monoclinic TaW$_3$S$_2$Se$_6$ (Pm)
functional: r2SCAN+rVV10
a: 5.725 angstrom
unit-cell edge length b: 3.305 angstrom
length of lattice vector c: 12.87 angstrom

trigonal LaH$_6$P$_3$O$_{12}$ (P3)
functional: HSE06 hybrid DFT
a: 6.790 angstrom
length of lattice vector c: 6.157 angstrom

PtNiCuAl (Pmmm)
functional: r2SCAN meta-GGA
a: 3.516 angstrom
unit-cell edge length b: 3.757 angstrom
length of lattice vector c: 3.803 angstrom

tetragonal MgHgZn$_2$Se$_4$ (I$\bar{4}$2m), $\mathrm{Bi_{Se}}$, sublattice concentration 1/16
functional: r2SCAN meta-GGA
a: 5.812 angstrom
length of lattice vector c: 12.13 angstrom
average bond length at the dopant site (4 nearest neighbors): 2.737 angstrom
relative change in mean atomic volume: 1.826 %

post-perovskite MgGeO3 (Cmcm), Zn substituting for Mg, 1 in 6
functional: HSE06 hybrid DFT
a: 2.805 angstrom
unit-cell edge length b: 9.354 angstrom
length of lattice vector c: 6.941 angstrom
average bond length at the dopant site (8 nearest neighbors): 2.254 angstrom
relative change in mean atomic volume: 0.424 %

B3 BeSe
functional: r2SCAN meta-GGA
a: 5.162 angstrom
observed: a = 5.11 Å (zincblende)

orthorhombic NiGe (Pnma)
functional: r2SCAN meta-GGA
a: 5.326 angstrom
unit-cell edge length b: 3.434 angstrom
length of lattice vector c: 5.807 angstrom
density: 8.213 g cm⁻³
average nearest-neighbour interatomic distance: 2.324 angstrom
closest atom–atom distance: 2.324 angstrom
observed: a = 5.4, b = 3.45, c = 5.85 Å (powder, X-ray diffraction, on the paper's own axes)

rhombohedral Ru$_2$Ni$_2$Cu$_3$ (R3m), $\mathrm{Ag_{Ru}}$ (next to 6 Cu and 6 Ru), Ag doping level: 12.5%
functional: r2SCAN meta-GGA
a: 2.590 angstrom
length of lattice vector c: 43.58 angstrom
average bond length at the dopant site (12 nearest neighbors): 2.632 angstrom
relative change in mean atomic volume: 0.889 %

tetragonal IrPd$_3$ (I4/mmm)
functional: r2SCAN meta-GGA
a: 3.906 angstrom
length of lattice vector c: 7.672 angstrom
density: 14.51 g cm⁻³
average nearest-neighbour interatomic distance: 2.737 angstrom
closest atom–atom distance: 2.737 angstrom

rhombohedral CaZrN$_2$ (R$\bar{3}$m)
functional: r2SCAN meta-GGA
a: 3.310 angstrom
length of lattice vector c: 16.79 angstrom

orthorhombic AuCu$_2$Zn (Pmm2), $\mathrm{Ag_{Zn}}$, sublattice concentration 1/8
functional: r2SCAN meta-GGA
a: 2.772 angstrom
unit-cell edge length b: 3.573 angstrom
length of lattice vector c: 5.530 angstrom
average bond length at the dopant site (12 nearest neighbors): 2.741 angstrom
relative change in mean atomic volume: 0.971 %

tetragonal ScHfP$_2$ (I4$_1$/amd)
functional: r2SCAN meta-GGA
a: 5.251 angstrom
length of lattice vector c: 10.55 angstrom
density: 6.516 g cm⁻³
average nearest-neighbour interatomic distance: 2.626 angstrom
closest atom–atom distance: 2.626 angstrom

triclinic Cd$_5$ZnSe$_6$ (P1), $\mathrm{Au_{Cd}}$ (site 1 of 5), sublattice concentration 1/10
functional: r2SCAN meta-GGA
a: 4.204 angstrom
unit-cell edge length b: 6.993 angstrom
length of lattice vector c: 11.41 angstrom
average bond length at the dopant site (4 nearest neighbors): 2.594 angstrom
relative change in mean atomic volume: -1.058 %

trigonal HgZn$_3$STe$_3$ (P3m1)
functional: r2SCAN meta-GGA
a: 4.270 angstrom
length of lattice vector c: 14.12 angstrom

L12 Ni$_3$In, $\mathrm{As_{In}}$, sublattice concentration 1/8
functional: DFT (PBEsol)
a: 3.664 angstrom
average bond length at the dopant site (12 nearest neighbors): 2.524 angstrom
relative change in mean atomic volume: -1.521 %

rhombohedral Sr$_2$TlInI$_6$ (R3)
functional: r2SCAN meta-GGA
a: 8.646 angstrom
length of lattice vector c: 22.27 angstrom

Hf2SnS5Se, V substituting for Hf (next to 6 S) in a sheet, 1 in 6
functional: r2SCAN meta-GGA
a: 3.645 angstrom
unit-cell edge length b: 19.08 angstrom
out-of-plane distance between the outermost atoms: 3.199 angstrom
average bond length at the dopant site (6 nearest neighbors): 2.432 angstrom
per-atom area change ΔA/A$_0$: -1.519 %

Pb4SSeTe2 (R-3m), As substituting for Se, 1 in 4
functional: r2SCAN meta-GGA
a: 4.433 angstrom
length of lattice vector c: 43.71 angstrom
average bond length at the dopant site (6 nearest neighbors): 3.012 angstrom
relative change in mean atomic volume: -0.916 %

monoclinic Cd$_3$Zn$_4$O$_7$ (Cm)
functional: r2SCAN meta-GGA
a: 14.64 angstrom
unit-cell edge length b: 3.344 angstrom
length of lattice vector c: 8.281 angstrom

monoclinic Na$_3$Tl$_2$Br$_5$ (C2/m)
functional: r2SCAN meta-GGA
a: 15.68 angstrom
unit-cell edge length b: 4.368 angstrom
length of lattice vector c: 11.21 angstrom

triclinic Au$_2$As$_4$OF$_{23}$ (P1)
functional: r2SCAN+D3(BJ)
a: 5.825 angstrom
unit-cell edge length b: 8.405 angstrom
length of lattice vector c: 8.711 angstrom

rhombohedral Ti$_4$V$_9$ (R$\bar{3}$m)
functional: r2SCAN meta-GGA
a: 4.866 angstrom
length of lattice vector c: 27.71 angstrom

tetragonal Au$_2$In$_2$SnSb (P$\bar{4}$m2), $\mathrm{Pb_{Sb}}$, sublattice concentration 1/4
functional: r2SCAN meta-GGA
a: 4.726 angstrom
length of lattice vector c: 6.704 angstrom
average bond length at the dopant site (4 nearest neighbors): 2.975 angstrom
relative change in mean atomic volume: 0.419 %

MoSi2-type Cr$_2$Al, $\mathrm{Ag_{Cr}}$, sublattice concentration 1/18
functional: r2SCAN meta-GGA
a: 2.932 angstrom
length of lattice vector c: 8.759 angstrom
average bond length at the dopant site (4 nearest neighbors): 2.528 angstrom
relative change in mean atomic volume: 1.653 %

monoclinic CdHg$_6$Te$_7$ (Cm), $\mathrm{Br_{Te}}$ (site 6 of 7), sublattice concentration 1/21
functional: r2SCAN meta-GGA
a: 8.118 angstrom
unit-cell edge length b: 4.687 angstrom
length of lattice vector c: 26.48 angstrom
average bond length at the dopant site (4 nearest neighbors): 3.116 angstrom
relative change in mean atomic volume: 0.867 %

kotulskite (PdTe), $\mathrm{Cl_{Te}}$, sublattice concentration 1/16
functional: r2SCAN meta-GGA
a: 4.163 angstrom
length of lattice vector c: 5.759 angstrom
average bond length at the dopant site (6 nearest neighbors): 2.899 angstrom
relative change in mean atomic volume: -0.551 %

triclinic Ba8AuN2 (P-1), C_{N} defect, 1 in every 6 substituted
functional: DFT (PBEsol)
a: 7.294 angstrom
unit-cell edge length b: 9.228 angstrom
length of lattice vector c: 9.257 angstrom
average bond length at the dopant site (4 nearest neighbors): 2.531 angstrom
relative change in mean atomic volume: -0.124 %

tetragonal Zr$_4$In$_2$N (I4$_1$/amd)
functional: r2SCAN meta-GGA
a: 4.408 angstrom
length of lattice vector c: 28.18 angstrom
density: 7.379 g cm⁻³
average nearest-neighbour interatomic distance: 2.504 angstrom
closest atom–atom distance: 2.205 angstrom

rhombohedral Cu$_4$GaP$_{10}$ (R3m), $\mathrm{Ag_{Cu}}$ (6-fold site), sublattice concentration 1/8
functional: r2SCAN meta-GGA
a: 7.096 angstrom
length of lattice vector c: 17.67 angstrom
average bond length at the dopant site (6 nearest neighbors): 2.608 angstrom
relative change in mean atomic volume: 1.726 %

tetragonal Rh$_3$CuAl$_2$ (P4/mmm)
functional: r2SCAN meta-GGA
a: 2.968 angstrom
length of lattice vector c: 8.875 angstrom

hexagonal FeGe, $\mathrm{Re_{Ge}}$ (site 2 of 2), sublattice concentration 1/18
functional: DFT (PBEsol)
a: 4.891 angstrom
length of lattice vector c: 3.996 angstrom
average bond length at the dopant site (6 nearest neighbors): 2.495 angstrom
relative change in mean atomic volume: 0.256 %

tetragonal Co$_2$ZnGe (P4/mmm)
functional: r2SCAN meta-GGA
a: 2.845 angstrom
length of lattice vector c: 5.673 angstrom